When NiAg (space group R-3m) (+0.5% uniaxial strain along [0001]) is calculated with EAM (force field) (remark: without LO-TO splitting), the highest-frequency Γ mode without LO–TO splitting is 221 cm-1.
When fluorite-type Al2Cu (space group Fm-3m) (at 10 GPa) is calculated with PBE, the mean atomic volume is 15 Å3/atom. As measured, Al2Cu (I4/mcm) at ambient pressure has a volume of 14.96 Å³/atom (diffraction).
We ran WC on ordered Ba₀.₅Ca₀.₅TiO₃ (space group P4mm) (remark: doubtful) and found that its reciprocal of the direction-averaged inverse hole effective mass is 1.536 m_e.
When Mg₂ZnO₃ (space group P3̄m1) (+2% biaxial strain in the (0001) plane) is calculated with revTPSS, the E_strained − E_unstrained is 6.923 meV/atom and the ⟨σ∥⟩ (tension positive) is 6.791 GPa.
We ran PET-OMat-S (machine-learned potential) on RhCu (space group Cm) and found that its bulk modulus B is 184 GPa.
We ran PET-OMat-S (machine-learned potential) on MgCd₂BeS₄ (space group P3m1) and found that its mean atomic volume is 22 Å3/atom.
We ran PBEsol on a two-dimensional (2D) nanosheet of Sn₂ZnO₃ (+2% biaxial strain in its plane) and found that its calculated bandgap is 2.2 eV.
We ran vdW-DF-cx on TiSnTe₄ (space group P2/m) (+1% uniaxial strain along [010]) and found that its DOS within ~0.2 eV of EF is 0.536 states/eV per atom.
We ran r²SCAN on La₂ScAlO₆ (space group P6̄m2) and found that its a is 3.742 Å, its c is 11.81 Å, its density is 5.166 g cm⁻³ and its average nearest-neighbor distance is 2.050 Å.
When MoCo (space group P4/mmm) is calculated with LDA, the average Fermi velocity is 5.465 10⁵ m/s.
When ScBiAl₂O₆ (space group R3) is calculated with PBEsol, the mean atomic volume is 10 Å3/atom.
When ordered AlTe₀.₅Se₀.₂₅S₀.₂₅ (space group P3m1) is calculated with HSE06, the calculated bandgap is 1.6 eV.
We ran LDA on AlBP₂ (space group P3̄m1) and found that its DOS within ~0.2 eV of EF is 0.304 states/eV per atom.
We ran HSE06 on ordered MoSe₀.₅Te₁.₅ (space group P3m1) (+0.75% biaxial strain in the (0001) plane) and found that its calculated Eg^dir is 1.139 eV.
We ran PBE on ordered Ta₀.₅Nb₀.₅O₂ (space group Cmmm) and found that its DOS within ~0.2 eV of EF is 0.480 states/eV per atom.
When Cu₃AgCl₄ (space group P4̄3m) is calculated with LDA, the enthalpy of formation is -0.5 eV/atom.
When zincblende Si₀.₅Ge₀.₅ is calculated with LDA (VWN), the calculated Eg^dir is 1.484 eV.
We ran r²SCAN on a two-dimensional (2D) nanosheet of ordered W₀.₅Mo₀.₅O₃ (remark: doubtful) and found that its electron affinity is 8.0 eV.
We ran SevenNet-l3i5 (machine-learned potential) on Sr2ZrN2F2 (space group I4/mmm) (at 10 GPa) and found that its mean atomic volume is 16 Å3/atom.
We ran PBEsol on YIn₂AlN₄ (space group Pm) and found that its mean In-site bond distance (CN = 4) is 2.154 Å.
When CoFeNi6 (space group Fm-3m) is calculated with PBEsol, the mean atomic volume is 10 Å3/atom.
We ran PBEsol on fcc Cu and found that its elastic constant C44 is 92.36 GPa. Measurements on it find a C44 of 75.3 GPa (fcc, single crystal, 298 K).
When ordered Mg₀.₇₅Zn₀.₂₅O (space group Cmmm) (-2.4% uniaxial strain along [010]) is calculated with rigid-ion Morse (force field), the mean atomic volume is 9 Å3/atom.
When VW₂NbS₈ (space group Pmm2) is calculated with r2SCAN+rVV10, the net magnetization is 0.1 μ_B/atom.